PBEsol+D4 predicts that zincblende aluminum arsenide (-2% biaxial strain in the (111) plane) has a volume of 21.8 Å³ per atom. Experiment gives unstrained AlAs (F-43m) a volume of 22.67 Å³/atom (diffraction).

DFT-PBEsol gives Mg2SeS (P3m1) (4 + 4 superlattice) a volume of 24.3 Å³ per atom.

PET-MAD-S 1.6+D3(BJ) (machine-learned potential) gives Ge2STeSe2 (Cm) a volume of 30.3 Å³ per atom.

DFT (LDA) gives CsKCa2Sb2 (P4mm) a volume of 38.2 Å³ per atom.

GFN1-xTB (tight binding) gives Zr2S (P-3m1) a volume of 24.8 Å³ per atom.

DFT-r2SCAN predicts that ZrMo5C6 (P4/mmm) has a volume of 10.8 Å³ per atom.

DFT-PBEsol gives NaBaLaBr6 (P3) a volume of 29.5 Å³ per atom.

PET-OMAD-S (machine-learned potential) gives magnesite (magnesium carbonate) (at 15 GPa) a volume of 8.4 Å³ per atom. Experiment gives MgCO3 (R-3c) at ambient pressure a volume of 9.30 Å³/atom (diffraction).

HISS+SOC gives VRu (P4/mmm) a volume of 13.1 Å³ per atom. As measured, it has a volume of 13.54 Å³/atom (diffraction).

PET-MAD-S 1.6 (machine-learned potential) gives Sr5S4Te (I4/m) a volume of 29.5 Å³ per atom.

DFT (LDA) gives AlIn3Si2S2 (C2) a volume of 24.7 Å³ per atom.

Stillinger-Weber (force field) gives Cd3ZnSe4 (R3m) (at 3 GPa) a volume of 25.1 Å³ per atom.

r2SCAN+rVV10 predicts that Mg2NiO3 (Immm) (-1.5% uniaxial strain along [100]) has a volume of 9.0 Å³ per atom.

DFT-PBEsol predicts that hexagonal antiperovskite Ba3NSb (P63/mmc) has a volume of 31.7 Å³ per atom.

r2SCAN+rVV10 gives Hf6Ag5Au (Cmm2) a volume of 19.0 Å³ per atom.

vdW-DF3-opt1 gives CaNi2P4 (I4/mmm) a volume of 16.3 Å³ per atom.